Simulation summary

Compound  Symmetry  Case  Functional  Remark  Result  experiment
monoclinic Cu₂CdSnSTe₃  Cm, No. 8  -  PET-OMat-S (machine-learned potential)  -  bulk modulus 47 GPa  -
PbCd5Te5S  R3  -  DFT-PBEsol  -  elastic constant C44 10.42 GPa; highest zone-centre vibration of the computed cell 261.2 cm⁻¹; energy of mixing from PbCd5S6 and PbCd5Te6 in the R3 structure 17.34 meV/atom; Poisson's ratio (Hill average) 0.385; longitudinal speed of sound in a polycrystal 2.897 km/s; transverse speed of sound in a polycrystal 1.252 km/s  -
tetragonal CsMg₄PAs₂  P4/mmm, No. 123  at 3 GPa  vdW-DF-cx  -  lowest optical phonon at the zone centre (negative if imaginary) 69.44 cm⁻¹  -
ScGaAl2N4  Cmmm  -  DFT-PBEsol  -  mean electron effective mass 0.52 electron masses  -
monoclinic Cd₂Sn₂AsSb₃  C2, No. 5  +3% uniaxial strain along [100]  SevenNet-l3i5 (machine-learned potential)  without LO-TO splitting  highest zone-center phonon frequency 181 cm⁻¹  -
BaSe3  P-421m  -  DFT-HSE06  -  computed band gap 1.91 eV  band gap = 1.6 eV (powder, optical absorption edge)
orthorhombic BaMg₂Sb₂  Fddd, No. 70  -  DFT-HSE06  -  computed band gap 0.98 eV  -
tetragonal Ga₅P₄Sb  I4̄m2, No. 119  -  GFN1-xTB (tight binding)  -  shear modulus (Hill average) 33.05 GPa; Young's modulus (Hill average) 85.03 GPa; elastic constant C11 118.0 GPa; elastic constant C12 30.75 GPa; elastic constant C13 50.32 GPa; elastic constant C33 98.33 GPa  -
monoclinic silver tetrachloroaurate (AgAuCl₄)  C2/c, No. 15  -  r2SCAN+D3(BJ)  -  lowest optical phonon at the zone centre (negative if imaginary) 25.78 cm⁻¹  -
rhombohedral CaZrN₂  R3̄m, No. 166  at 4 GPa  M06-SX  -  computed band gap 1.63 eV  -
tetragonal CdZn₂S₃  I4̄m2, No. 119  +2.25% biaxial strain in the (001) plane  SCAN  -  mean electron effective mass 0.17 electron masses  -
monoclinic Cu₂Ni₂AgAuIn₄  Cm, No. 8  -  HISS+SOC  -  density of states within about 0.4 eV of the Fermi level 0.317 states/eV per atom  -
trigonal TiSnS₃Te  P3m1, No. 156  -  DFT (LDA)  -  volume 21.4 Å³ per atom  -
AgLa2  P4/mmm  -  DFT-r2SCAN  -  computed band gap 0.00 eV  -
orthorhombic PdAg₅  Cmmm, No. 65  +1.6% biaxial strain in the (100) plane  DFT-HSE06  -  computed band gap 0.00 eV  -
CaMgSbCl  R-3m  -  PET-OMAD-S+D3(BJ) (machine-learned potential)  -  formation energy -1.41 eV per atom  -
tetragonal YV₂Sn₂  I4/mmm, No. 139  -  DFT-HSE06  -  formation energy -0.26 eV per atom  -
monoclinic KAgZn₃S₂O₂  Cm, No. 8  -  DFT-PBEsol  -  highest zone-centre vibration of the computed cell 533.9 cm⁻¹  -
tetragonal InGaAl₂N₄  I4̄2m, No. 121  -  DFT-PBEsol  without LO-TO splitting  highest zone-center phonon frequency 659 cm⁻¹  -
monoclinic Sr₅TeS₃Se  Cm, No. 8  -  DFT-HSE06  -  computed band gap 2.59 eV  -
hexagonal ScZr₃  P6̄m2, No. 187  on the lattice of YZr3  LDA (VWN)  -  computed band gap 0.00 eV  -
rhombohedral Li₂TeI₆  R3̄, No. 148  -  PET-OMat-S+D3(BJ) (machine-learned potential)  -  bulk modulus 15 GPa  -
orthorhombic Ba₄Li₃AgAs₄  Imm2, No. 44  -  DFT (LDA)  -  hole mass (harmonic mean over directions) 0.238 m_e  -
tetragonal CuScS₂  I4̄2d, No. 122  +3.38% shear strain between [001] and [110]  DFT-HSE06  -  computed band gap 2.17 eV  unstrained CuScS2 (P3m1): band gap = 2.05 eV (powder, diffuse reflection spectroscopy)
tetragonal Hf₆ZrTiRh₄  I4mm, No. 107  -  DFT-r2SCAN  -  computed band gap 0.00 eV  -
In2TeS4  C2/m  -2.25% biaxial strain in the (001) plane, other dimensions held  rVV10  without LO-TO splitting  highest zone-center phonon frequency 332 cm⁻¹  -
rutile TaO2  P42/mnm  -  DFT-HSE06  -  lowest optical phonon at the zone centre (negative if imaginary) 80.10 cm⁻¹  -
Pt2CuAl  I4/mmm  -  DFT-r2SCAN  -  formation energy -0.76 eV per atom  -
tetragonal BaAu₃Ga  I4mm, No. 107  -  optB88-vdW  -  computed band gap 0.00 eV  -
hexagonal SrPt₂Hg₃  P6/mmm, No. 191  -  DFT-PBEsol  -  bulk modulus 94 GPa  -
monoclinic Cd₂HgSeTe₂  Cm, No. 8  -  rev-vdW-DF2  doubtful: it includes the strain energy of another functional's geometry  formation energy -0.40 eV per atom  -
hexagonal Al₃NP₂  P6₃mc, No. 186  at 2.5 GPa  BLYP  -  computed smallest direct gap 0.293 eV  -